Simulation summary

| compound | space group | case | functional | remark | result | expt. |
|---|---|---|---|---|---|---|
| SnGeTe4 | P-3m1, trigonal | - | DFT (LDA) | doubtful: it includes the strain energy of another functional's geometry | formation energy per atom 0.0 eV per atom | - |
| B20 cobalt monosilicide | - | +2.4% biaxial strain in the (111) plane, other dimensions held | DFT (PBEsol) | without LO-TO splitting | maximum zone-center phonon frequency (no LO-TO splitting) 416 cm^-1 | unstrained CoSi (B20 cubic, P213): highest zone-centre phonon 423.4 cm⁻¹ (single crystal, 40 K, inelastic neutron scattering) |
| HfWCSi | R3m, rhombohedral | +1.6% biaxial strain in the (0001) plane | DFT (PBEsol) | - | average volume per atom 14 A^3/atom | - |
| Hf2ZrGeO8 | P-4m2, tetragonal | at 1.5 GPa | PET-OMAD-S (machine-learned potential) | - | average volume per atom 11 A^3/atom | - |
| ScGaP2O8 | P-4, tetragonal | -2% biaxial strain in the (001) plane | DFT (PBE) | - | theoretical Eg^dir 5.060 eV | - |
| KLiTa2S6 | Cmmm | - | MACE-MPA-0 (machine-learned potential) | - | G_VRH 36.26 GPa; VRH-averaged elastic modulus E 91.67 GPa; Poisson's ratio νH in the Hill approximation 0.264; polycrystalline longitudinal sound velocity 4.971 km/s; vt (polycrystal) 2.815 km/s; Debye temperature from elastic constants 333.7 K | - |
| SnBi2Se4 (tin bismuth selenide) | I-4m2, tetragonal | - | PET-OMat-S (machine-learned potential) | - | average volume per atom 30 A^3/atom | - |
| Hf5NbC6 (hafnium niobium carbide) | C2/m, monoclinic | - | MACE-MPA-0 (machine-learned potential) | - | formation energy per atom -1.0 eV per atom | - |
| Pb2ZrHfO6 (lead zirconium hafnium oxide) | P4mm, tetragonal | - | DFT (PBEsol) | - | electron effective mass 0.32 m_0 | - |
| GeZrO4 | Cmmm, orthorhombic | - | DFT (PBEsol) | - | average volume per atom 11 A^3/atom | GeZrO4 (I41/a): volume 10.41 Å³/atom (diffraction) |
| Ta3NbTi2C6 (tantalum niobium titanium carbide) | C2, monoclinic | at 5 GPa | optB88-vdW | - | average volume per atom 11 A^3/atom | - |
| Sn3Sb4 | Fd-3m | at 3 GPa | DFT (PBEsol) | - | theoretical E_gap 0.0 eV | - |
| CsW2P2 (cesium tungsten phosphide) | I4/mmm, tetragonal | - | SCAN | doubtful | average DOS within approximately ±0.2 eV of the Fermi level 0.138 states/eV per atom | - |
| WMoGe2Si2 | Cm, monoclinic | -3% biaxial strain in the (010) plane, other dimensions held | DFT (PBE) | - | average DOS within approximately ±0.4 eV of the Fermi level 0.168 states/eV per atom; strain energy 42.55 meV/atom; ⟨σ∥⟩ (tension positive) -16.79 GPa | - |
| FeCoMn2 intermetallic | Fm-3m, cubic | - | DFT (PBE) | - | magnetic moment 1.8 μB/atom | - |
| bismuth selenide bromide | Pnma, orthorhombic | +1.6% uniaxial strain along [100] | PET-OMat-S+D3(BJ) (machine-learned potential) | - | average volume per atom 29 A^3/atom | - |